{"compound": "Ga₆Se₇", "space_group": "P2₁/m", "system": "(001) plane strained biaxially by +0.5%", "method": "PBEsol", "V/N [Å³ per atom]": 21.2}
{"compound": "tetragonal rutile stannic oxide", "system": "(110) plane strained biaxially by +1.2%", "method": "r2SCAN+D3(BJ)", "V/N [Å³ per atom]": 12.2, "measured": "unstrained SnO2 (P42/mnm): volume 11.91 Å³/atom (diffraction)"}
{"compound": "Au₂AgGe", "space_group": "Amm2", "method": "PBEsol", "V/N [Å³ per atom]": 17.1}
{"compound": "InBN₂", "space_group": "P3m1", "method": "r2SCAN", "V/N [Å³ per atom]": 10.5}
{"compound": "CrMn3Zn4", "space_group": "P4/mmm", "method": "PBEsol", "remark": "not the ground state", "V/N [Å³ per atom]": 12.9}
{"compound": "TiMo₂ReS₈", "space_group": "P3m1", "method": "PBE+D3(BJ)", "V/N [Å³ per atom]": 17.4}
{"compound": "TiZr₂MoB₈", "space_group": "Pmmm", "method": "PET-OMat-S (machine-learned potential)", "V/N [Å³ per atom]": 9.4}
{"compound": "zinc-blende GaAs", "space_group": "F-43m", "system": "-1.5% biaxial strain in the (001) plane", "method": "PBEsol", "V/N [Å³ per atom]": 22.3, "measured": "unstrained GaAs (F-43m): volume 22.59 Å³/atom (diffraction)"}
{"compound": "Hg₄PbSiP₄", "space_group": "Amm2", "system": "pressurized to 4 GPa", "method": "PBEsol", "V/N [Å³ per atom]": 19.3}
{"compound": "In₄C₂Ge", "space_group": "R3m", "system": "pressurized to 2 GPa", "method": "r2SCAN+rVV10", "V/N [Å³ per atom]": 19.7}
{"compound": "AuCuGa2O4", "space_group": "P-6m2", "system": "at 6 GPa", "method": "r2SCAN", "V/N [Å³ per atom]": 11.2}
{"compound": "Au2CdSiSe4", "space_group": "I-4", "method": "PBEsol", "V/N [Å³ per atom]": 24.8}
{"compound": "TiNbRu₂", "space_group": "Fm3̄m", "method": "PBE", "V/N [Å³ per atom]": 15.3}
{"compound": "D03 triiron aluminide", "method": "PBEsol", "V/N [Å³ per atom]": 11.5}
{"compound": "Co₃Pd₅Ni₂", "space_group": "P3m1", "system": "pressurized to 5 GPa", "method": "SevenNet-0 (machine-learned potential)", "V/N [Å³ per atom]": 13.1}
{"compound": "HfSnS2Se2", "space_group": "Pm", "method": "rev-vdW-DF2", "V/N [Å³ per atom]": 24.9}
{"compound": "Si₃GeSn₂", "space_group": "Imm2", "method": "PBE+D3(BJ)", "V/N [Å³ per atom]": 25.2}
{"compound": "Y₆ScGaN₈", "space_group": "C2/m", "method": "LDA", "V/N [Å³ per atom]": 13.1}
{"compound": "PdCoTe2Se2", "space_group": "P2/m", "method": "LDA", "V/N [Å³ per atom]": 20.6}
{"compound": "InGa₃Al₂P₂As₄", "space_group": "P1", "method": "PBEsol", "V/N [Å³ per atom]": 22.7}
{"compound": "SrYIr₄C₄", "space_group": "F222", "system": "pressurized to 6 GPa", "method": "PBEsol", "V/N [Å³ per atom]": 13.7}
{"compound": "Fe₃Mn", "space_group": "P4/mmm", "method": "PBEsol", "V/N [Å³ per atom]": 10.7}
{"compound": "ordered Mg₀.₂₅Zn₀.₇₅O", "space_group": "Pm3̄m", "method": "PBE", "V/N [Å³ per atom]": 10.0}
{"compound": "In₃GaAl₂N₆", "space_group": "P3m1", "system": "(101̄0) plane strained biaxially by +1.5%", "method": "r2SCAN", "V/N [Å³ per atom]": 13.4}